Calculated properties

When a (11$\bar{2}$0)-oriented surface of GaBNSb (space group P3m1) (3.4 Å film) is calculated with vdW-DF-cx, the calculated smallest direct gap is 1.514 eV.
When a (110)-oriented surface of Sc$_{3}$Y$_{2}$N$_{5}$ (space group I4/mmm) (4.7 Å film) is calculated with PBEsol, the calculated smallest direct gap is 0.378 eV.
We ran HSE06@PBE on a two-dimensional structure of ordered W$_{0.5}$Mo$_{0.5}$S$_{2}$ (space group Pmmn) (1 layer) and found that its calculated smallest direct gap is 2.352 eV. In experiments on bulk W0.5Mo0.5S2 (alloy, P63/mmc), the smallest direct gap is 1.85 eV (photoluminescence).
When a (001)-oriented surface of Hf$_{2}$MgO$_{5}$ (space group Cmcm) (5.2 Å film) is calculated with PBE, the calculated smallest direct gap is 3.623 eV.
When Y$_{2}$O$_{3}$ (space group R$\bar{3}$c) is calculated with PBE0@PBE, the calculated smallest direct gap is 7.060 eV. In experiments on Y2O3 (Ia-3), the band gap is 5.6 eV (approximate value).
When a (11$\bar{2}$0)-oriented surface of WZ GaAs (6.1 Å film) is calculated with RPBE, the calculated smallest direct gap is 1.457 eV. As measured, bulk GaAs (F-43m) has a band gap of 1.4 eV (300 K).
We ran PBE0@PBE on a two-dimensional structure of BiLiCl$_{4}$ (space group C2/m) (1 layer) and found that its calculated smallest direct gap is 4.859 eV.
We ran HSE06@PBE on a (110)-oriented surface of rutile-type SiO$_{2}$ (8.9 Å film) and found that its calculated smallest direct gap is 5.678 eV. Experimentally, bulk SiO2 (P42/mnm) has an optical gap of 8.75 eV (single crystal, 290 K, optical absorption threshold).
When a two-dimensional structure of beta-GaSe (space group P6$_{3}$/mmc) (1 layer) is calculated with LDA, the calculated smallest direct gap is 2.272 eV. In the lab, bulk GaSe (P63/mmc) shows a smallest direct gap of 1.97 eV (powder, diffuse reflectance).
When a (11$\bar{2}$0)-oriented surface of AgCuBr$_{2}$ (space group R3m) (4.1 Å film) is calculated with PBE+D3(BJ), the calculated smallest direct gap is 1.341 eV.
When VNbO$_{5}$ (space group Cm) is calculated with r2SCAN, the calculated smallest direct gap is 2.258 eV.
When a (010)-oriented surface of brookite TiO$_{2}$ (space group Pbca) (9.2 Å film) is calculated with LDA, the calculated smallest direct gap is 2.503 eV. Experiment gives bulk TiO2 (brookite, Pbca) a band gap of 3.2 eV (direct).
We ran HSE06@PBE on the (010) surface of Mg2ZnSi3N6 (space group Cm) (4.6 Å film) and found that its calculated smallest direct gap is 2.429 eV.
We ran HSE06@PBE on a (001)-oriented surface of SnZnO$_{3}$ (space group C2/m) (18.0 Å film) and found that its calculated smallest direct gap is 2.706 eV. When bulk SnZnO3 (R-3) is measured, the band gap is 3.7 eV (powder, optical absorption).
When ordered BiSbS$_{1.5}$Te$_{1.5}$ (space group Cm) is calculated with PBE+D3(BJ) (remark: doubtful: the gap is so narrow that the bands may be crossed or inverted), the calculated smallest direct gap is 0.096 eV.
We ran r2SCAN on the (010) surface of SrTaNO2 (space group Pmc21) (23.0 Å film) and found that its calculated smallest direct gap is 1.791 eV. In the lab, bulk SrTaNO2 (perovskite, I4/mcm) shows an optical gap of 2.1 eV (powder, 298 K, diffuse reflectance onset).